Calculations on titanium aluminum carbide (Ti₃AlC) (Pm3̄m, No. 221) ((001)-plane biaxial strain: +1.2%) with GGA-PBEsol yield a lowest optical phonon frequency at Γ (imaginary shown as negative) of 220.2 cm⁻¹.
Calculations on I₄Rb₂Se (I4/mmm, No. 139) with r2SCAN meta-GGA yield an enthalpy of formation of -1.12 eV/atom.
Calculations on cobalt tantalum silicide (Co₂TaSi₃) (P4̄m2, No. 115) with optB86b-vdW yield a V/N of 14.0 Å³/atom.
Calculations on intermetallic LiScNiSn (F4̄3m, No. 216) with GGA-PBEsol yield an enthalpy of formation of -0.66 eV/atom.
With PET-OMat-S (machine-learned potential), we obtain for silver indium gallium sulfide (Ag₂InGaS₄) (I4̄2m, No. 121) a Tr(κ_L)/3 at 300 K of 1.541 W/mK, a κ_lat ⊥ c at 300 K of 1.675 W/mK, a κ_ph ∥ c at 300 K of 1.272 W/mK and a mean κ_lat of the monoisotopic crystal at T = 300 K of 1.548 W/mK.
With rVV10, we obtain for Sn3S3Se2Te (P3m1) (on the lattice of Zr3S3Se2Te) (remark: without LO-TO splitting) a highest Γ-point phonon frequency of 315 cm⁻¹.
With r2SCAN meta-GGA, we obtain for CaSnTe2 (P1) a V/N of 32.7 Å³/atom.
Calculations on intermetallic TaMo₂ (Fd3̄m, No. 227) with TPSS yield an enthalpy of formation of 0.07 eV/atom.
Calculations on Ca₄FeN₂NiPt₂ (I4/mmm, No. 139) with GGA-PBEsol yield a density of states within about 0.4 eV of the Fermi energy of 0.420 states/eV per atom, a spin polarization near the Fermi level of -14.68 %, a modulus of rigidity (Hill average) of 48.85 GPa, a Young's modulus (Voigt–Reuss–Hill average) of 124.5 GPa, a max. Γ phonon freq. (computed cell) of 872.5 cm⁻¹ and a maximum spin magnetic moment on a single atom of 1.273 μB.
With DFT-LDA, we obtain for TiNbNi2Zn2 (P-3m1) a V/N of 12.7 Å³/atom.
With r2SCAN+D3(BJ), we obtain for beta-vanadia (ε_[100] = -1.2%, uniaxial) a unit cell dimension a of 6.192 Å, a lattice parameter b of 3.544 Å, a unit-cell parameter c of 7.108 Å, a volumetric mass density of 3.873 g cm⁻³, an average nearest-neighbour interatomic distance of 1.688 Å and a shortest O nearest-neighbour distance of 1.559 Å. Measurements on V2O5 (beta, monoclinic high-pressure polymorph, P21/m) find a = 7.114 Å (powder, crystal structure data from earlier work, on the paper's own axes). Measurements on unstrained V2O5 (orthorhombic, Pmmn) find a density of 3.35 g/cm³ (theoretical density).
With GGA-PBEsol, we obtain for BCuS₂ (I4̄2d, No. 122) ((110)-plane biaxial strain: +1%) a V/N of 14.0 Å³/atom.
With MACE-MPA-0 (machine-learned potential), we obtain for AlScIn2N4 (Cmmm) a lowest optical phonon frequency at Γ (imaginary shown as negative) of -61.46 cm⁻¹.
With HSE06 hybrid DFT, we obtain for scandium hafnium aluminum carbide (Sc₂HfAlC) (P4/mmm, No. 123) a calculated bandgap energy of 0.00 eV.
Calculations on indium gallium sulfide (InGaS₃) (P6₃/mmc, No. 194) with HSE06 hybrid DFT yield a calculated bandgap energy of 0.87 eV. When InGaS3 (P61) is measured, the band gap is 2.73 eV (imaging spectroscopic ellipsometry).
With PET-OMat-S (machine-learned potential), we obtain for wurtzite beryllium sulphide (at p = 1.5 GPa) a lowest optical phonon frequency at Γ (imaginary shown as negative) of 160.6 cm⁻¹, a Tr(κ_L)/3 at 300 K of 140.5 W/mK, a κ_lat ⊥ c at 300 K of 144.2 W/mK, a κ_ph ∥ c at 300 K of 133.0 W/mK and a mean κ_lat of the monoisotopic crystal at T = 300 K of 151.0 W/mK.